Crystal & Symmetry & Case & Functional & Calculated electronic band gap [eV] & observed \\
\hline
Cs2Au2SnS4 & Fddd & - & PBE & 1.99 & - \\
Ir2Ca2B & C2/c & - & r2SCAN & 0.00 & - \\
Bi3Ba4KO & I4/mcm & - & HSE06 with spin-orbit coupling & 1.09 & - \\
ScMnO3 & P6_3cm & - & HSE06 & 2.76 & - \\
MoCrAl2O6 & R3 & - & HSE06 & 3.01 & - \\
HCl2O2Br & P2_1 & - & HSE06 & 2.95 & - \\
Ru3Lu2Si & R-3m & - & r2SCAN & 0.00 & - \\
NaV2O5 & Pmmn & - & r2SCAN & 0.87 & optical gap = 0.9 eV (single crystal, 300 K, ellipsometry) \\
NbHfBa2O6 & Fm-3m & - & r2SCAN & 0.00 & - \\
BaRaOSe & P4/nmm & - & HSE06 & 3.15 & - \\
Be3SeS2 & P3m1 & - & HSE06 & 3.44 & - \\
AuInCl4 & C2/c & - & r2SCAN & 2.12 & - \\
AuLuSe2 & C2/m & - & r2SCAN+rVV10 & 1.39 & - \\
copper(II) oxysulfate & C2/m & - & r2SCAN+rVV10 & 1.11 & - \\
Bi3O4I & P4/mmm & - & DD-r2SCANH with spin-orbit coupling & 2.14 & - \\
GaSiSe & R-3m & - & HSE06 & 1.57 & - \\
CdBa2H6 & P-3m1 & - & an optimally tuned hybrid with spin-orbit coupling & 2.92 & - \\
GaInAg2S4 & I-4 & - & r2SCANh & 1.84 & - \\
GaTlO2 & I-42d & start: r²SCAN & GW (G₀W₀@r2SCAN) & 3.97 & - \\
HfNS & P-3m1 & - & r2SCAN & 0.12 & - \\
Mg4BaSiP2 & P4/mmm & - & HSE06 & 0.92 & - \\
NiTaRbAs2 & I-4m2 & - & r2SCAN+rVV10 & 0.00 & - \\
UPt2GaSi & I4mm & - & r2SCAN & 0.00 & - \\
Fe4Mo3O13 & P1 & - & r2SCAN+U & 2.20 & - \\